{"compound": "tetradymite-type Bi2Se2Te", "system": "-1.5% biaxial strain in the (0001) plane", "method": "r2SCAN+D3(BJ)", "volume [Å³/atom]": 30, "lab value": "unstrained Bi2Se2Te (R-3m): volume 29.43 Å³/atom (diffraction)"}
{"compound": "L12 Co3Ta", "space_group": "Pm-3m", "system": "+0.8% biaxial strain in the (111) plane", "method": "PBEsol", "volume [Å³/atom]": 12, "lab value": "unstrained Co3Ta (Pm-3m): volume 12.36 Å³/atom (diffraction)"}
{"compound": "monoclinic Mo2VS4", "space_group": "C2/m", "method": "HSE06", "remark": "not the ground state", "volume [Å³/atom]": 17, "lab value": "volume 16.03 Å³/atom (diffraction)"}
{"compound": "orthorhombic Pb2OFBr", "space_group": "Cmme", "method": "SevenNet-0+D3(BJ) (machine-learned potential)", "volume [Å³/atom]": 22}
{"compound": "tetragonal MoRb2OBr5", "space_group": "I4mm", "method": "HSE06", "volume [Å³/atom]": 33}
{"compound": "tetragonal ZnCaSi2N4", "space_group": "I-4", "method": "PBEsol", "volume [Å³/atom]": 11}
{"compound": "monoclinic HfPbK2Te4", "space_group": "P2/m", "system": "at 1.5 GPa", "method": "HSE06", "volume [Å³/atom]": 34}
{"compound": "trigonal Al3CuRu2", "space_group": "P3m1", "method": "WC", "volume [Å³/atom]": 14}
{"compound": "NiAs-type VS", "space_group": "P63/mmc", "method": "r2SCAN", "volume [Å³/atom]": 13, "lab value": "volume 14.21 Å³/atom (diffraction)"}
{"compound": "rhombohedral zinc hexafluorostannate", "space_group": "R-3", "method": "r2SCAN", "volume [Å³/atom]": 13, "lab value": "volume 13.55 Å³/atom (diffraction)"}
{"compound": "BaMgCu2P2", "space_group": "P-3m1", "system": "+1% biaxial strain in the (11-20) plane", "method": "BEEF-vdW", "volume [Å³/atom]": 19}
{"compound": "InAlPSb", "space_group": "Pmm2", "system": "-2% biaxial strain in the (001) plane", "method": "LDA", "volume [Å³/atom]": 26}
{"compound": "tetragonal ordered Mg0.25Hg0.75Te", "space_group": "I-42m", "method": "PBEsol", "volume [Å³/atom]": 34}
{"compound": "rhombohedral MoLi3O3F3", "space_group": "R3", "system": "at 3 GPa", "method": "PET-OMAD-S (machine-learned potential)", "volume [Å³/atom]": 10}
{"compound": "Nb2MoO8", "space_group": "Cm", "method": "mBEEF", "volume [Å³/atom]": 14}
{"compound": "tetragonal NbTiHf2N", "space_group": "P4/mmm", "method": "PBEsol", "volume [Å³/atom]": 16}
{"compound": "hexagonal MoTiW2Te8", "space_group": "P-6m2", "system": "-1.5% uniaxial strain along [11-20]", "method": "rVV10", "volume [Å³/atom]": 27}
{"compound": "hexagonal Ag2Hf", "space_group": "P6/mmm", "method": "PBEsol", "volume [Å³/atom]": 18}
{"compound": "wurtzite magnesium selenide", "space_group": "P63mc", "system": "-3% biaxial strain in the (10-10) plane", "method": "PBEsol", "volume [Å³/atom]": 25}
{"compound": "triclinic ordered Zn0.5Cd0.5Se0.25S0.75", "space_group": "P1", "method": "Stillinger-Weber (force field)", "volume [Å³/atom]": 23}
{"compound": "Cu3Ag", "space_group": "I4/mmm", "method": "r2SCAN+rVV10", "volume [Å³/atom]": 13}
{"compound": "hexagonal CuCdLa2Si2", "space_group": "P-6m2", "method": "MS-PBEl", "volume [Å³/atom]": 23}
{"compound": "Pd3Au", "space_group": "I4/mmm", "system": "at 8 GPa", "method": "r2SCAN+SOC", "volume [Å³/atom]": 15}
{"compound": "Sr2AgAuCu2Si4", "space_group": "C222", "method": "MS1", "volume [Å³/atom]": 19}
{"compound": "SrPbP", "space_group": "P4/nmm", "system": "at 4.5 GPa", "method": "HSE06", "volume [Å³/atom]": 27}
{"compound": "rhombohedral NbLu2NaO6", "space_group": "R3", "method": "r2SCAN", "volume [Å³/atom]": 13}
{"compound": "rhombohedral perovskite lanthanum gallate", "system": "-3% uniaxial strain along [0001]", "method": "PBEsol", "volume [Å³/atom]": 12, "lab value": "unstrained LaGaO3 (R-3c): volume 11.91 Å³/atom (diffraction)"}
{"compound": "orthorhombic SnPbCdSe2Te", "space_group": "Imm2", "method": "PET-OMat-S (machine-learned potential)", "volume [Å³/atom]": 29}
{"compound": "monoclinic PbSnSr3Li4N6", "space_group": "Cm", "method": "optB88-vdW", "volume [Å³/atom]": 15}
{"compound": "PbSb2O6-type strontium metaantimonate", "method": "r2SCAN", "volume [Å³/atom]": 15, "lab value": "volume 14.35 Å³/atom (294 K, diffraction)"}
{"compound": "trigonal ordered Si0.5Ge0.25Sn0.25", "space_group": "P3m1", "system": "-3% biaxial strain in the (10-10) plane", "method": "r2SCAN", "volume [Å³/atom]": 23}
{"compound": "t-zirconia", "method": "LDA", "volume [Å³/atom]": 11, "lab value": "volume 11.13 Å³/atom (diffraction)"}